formula; symmetry; theory; volume per atom [A^3/atom]; experimental value
BiTmO3; R-3; r2SCAN; 17.0; -
Ba2CdTeO6; R-3; PBE; 15.2; -
AuCs5P2; R-3m; r2SCAN+rVV10; 36.8; -
ZrCs2Cl6; Fm-3m; PBE; 34.6; volume = 31.50 Å³/atom (diffraction)
Co3BO6; P2_1; r2SCAN+U; 8.6; -
BaZn2P2; P-3m1; PBE; 22.4; BaZn2P2 (I4/mmm): volume = 21.37 Å³/atom (diffraction)
MnB; Pm-3m; PBE; 8.1; MnB (Pnma): volume = 8.59 Å³/atom (300 K, diffraction)
Cu2MgHfTe4; Cmm2; HSEsol; 24.1; -
TiK2S3; C2/c; PBE; 27.2; -
PdAg2I6; P-31m; r2SCAN+rVV10; 31.2; -
Pt3K2S4; Fddd; r2SCAN; 23.9; -
ZnP2O6; I4_122; PBE; 28.5; ZnP2O6 (C2/c): volume = 11.31 Å³/atom (diffraction)
Pt2TeI6; P-1; r2SCAN+D4; 37.7; -
CaB6O10; Pm; r2SCAN; 9.3; -
MnCsCl4; R-3; PBE+U; 33.2; -
BaSnSb2; I-42d; PBE; 38.9; -
Ge2V3O10; P4_2/mnm; r2SCAN+U; 9.6; -
Rb4ScCr2F12; Cm; r2SCAN+U; 15.5; -
Ir2VMg; Fm-3m; PBE; 14.4; -
Y2Lu3Tl5O10; C2/m; HSE06+D3; 16.3; -
K2SbF5; Cmcm; r2SCAN+rVV10; 16.2; volume = 17.45 Å³/atom (diffraction)
GaCr5; C2/m; HSE06+D3; 13.5; -
Rb4OI2; I4/mmm; PBE; 42.1; -
Mn3O5; P-1; r2SCAN+U; 10.3; -